Calculations on SrCa4O5 (C2/m, no. 12) with r2SCAN meta-GGA yield an ion-clamped dielectric constant (r²SCAN) of 3.53.

With r2SCAN meta-GGA, we obtain for Zr3Ti3W4Te3Se13S4 (P3, no. 143) a formation enthalpy of -1.09 eV per atom.

Calculations on the (170) surface of La3Si (Cmcm) with r2SCAN meta-GGA yield a workfunction of 3.26 eV.

With the study of a defect (r2SCAN, against HSE06's band edges), we obtain for Cu at an interstitial site in YAlO3 (Pnma, no. 62) a defect formation energy for a midgap Fermi level, minimized over the allowed atomic chemical potentials of 6.23 eV and an E_f(Cu_i) at EF = E_VBM + Eg/2 with μ_Cu at its elemental value of 6.23 eV.

Calculations on rock-salt RbF (Fm-3m) with r2SCAN+rVV10 yield a calculated bandgap of 6.35 eV. In the lab, RbF (Fm-3m) shows a band gap of 10.3 eV.

Calculations on TlF (P4/nmm, no. 129) with r2SCAN+rVV10 yield a mean atomic volume of 20.3 A^3/atom. Experiment gives TlF (P4/nmm) a volume of 21.91 Å³/atom (diffraction).

With r2SCAN meta-GGA, we obtain for the (100) surface of Cu2HgGeSe2S2 (C2) an E_surf of 0.33 J m-2.

Calculations on AgZnAl (P-3m1, no. 164) with r2SCAN meta-GGA yield a magnetization M of 0.00 Bohr magnetons per atom.